| formula | space group | system | functional | refractive index n at 589 nm with electron-hole interaction | observed |
|---|---|---|---|---|---|
| MgAl2Se4 | I-4, No. 82 | - | HSE06+BSE | 2.569 | - |
| MgSe | P63/mmc, No. 194 | - | HSE06+BSE | 2.529 | MgSe (rock salt, Fm-3m): refractive index = 2.44 (at 589 nm) |
| MgBe3Se4 | P-43m, No. 215 | -3% (001) biaxial strain | HSE06+BSE | 2.587 | - |
| alpha-Ga2O3 | - | - | HSE06+BSE | 2.007 | Ga2O3 (R-3c): refractive index = 2.01 (film, 269 nm, at 633 nm, spectroscopic ellipsometry) |
| Hg3GeO4 | P1, No. 1 | - | HSE06+BSE | 2.731 | - |
| Mg2GaAl3O8 | R3m, No. 160 | +1.2% (10-10) biaxial strain | G0W0+BSE | 1.773 | - |
| Ga2AlN3 | P3m1, No. 156 | - | G0W0+BSE | 2.219 | - |
| C20H14N4 | P-1 | at 6 GPa | G0W0+BSE | 2.233 | - |
| ZnSn2O5 | C2/c | - | G0W0+BSE | 2.025 | - |
| Sc2In2Al3N7 | Cm, No. 8 | -2.4% axial strain in the [010] direction | HSE06+BSE | 2.698 | - |
| ferroelectric orthorhombic ZrO2 | - | +1.5% (010) biaxial strain | HSE06+BSE | 2.337 | unstrained ZrO2 (phase not stated): refractive index = 2.05 |
| La2ScGaO6 | C2/m, No. 12 | in the La2ScAlO6 lattice | G0W0+BSE | 2.209 | - |
| Hf3ZrO8 | Amm2, No. 38 | +1% (001) biaxial strain | G0W0+BSE | 2.213 | - |
| SnSiO4 | P312, No. 149 | 12% unlike-species pairs, P312 ordering | HSE06+BSE | 1.691 | - |
| Y3GaO6 | Cmc21, No. 36 | +1% (001) biaxial strain | HSE06+BSE | 2.049 | - |
| LaLuAl2O6 | P4/mmm, No. 123 | at a pressure of 12 GPa | HSE06+BSE | 2.162 | - |
| MgGaSiN3 | Cc, No. 9 | -1% (001) biaxial strain | HSE06+BSE | 2.224 | - |
| BaSiO3 | P212121, No. 19 | -1.2% (100) biaxial strain | HSE06+BSE | 1.786 | unstrained BaSiO3 (P212121): refractive index = 1.67 |
| Ge2H12B2N2 | P21/c, No. 14 | at a pressure of 2 GPa | G0W0+BSE | 1.950 | - |
| gamma-MgH2 | Pbcn, No. 60 | [010] axis strained by +1.6%, remaining dimensions unchanged | HSE06+BSE | 2.195 | unstrained MgH2 (alpha, rutile type, P42/mnm): refractive index = 1.96 (at 589.3 nm, along c, optical measurement) |
| CaNa2Se2 | P-3m1 | - | HSE06+BSE | 2.500 | - |
| ZnCN2 | R-3m, No. 166 | +1% axial strain in the [1-100] direction | HSE06+BSE | 2.225 | - |
| MgO | Pm-3m, No. 221 | at a pressure of 16 GPa | HSE06+BSE | 1.901 | MgO (Fm-3m) at ambient pressure: refractive index = 1.715 (at 1529.52 nm, 296.45 K) |
| Pb2ScTaO6 | Pmm2, No. 25 | in the Pb2FeTaO6 lattice | G0W0+BSE | 2.646 | unstrained Pb2ScTaO6 (perovskite): refractive index = 2.471 (single crystal, at 633 nm, prism critical angle) |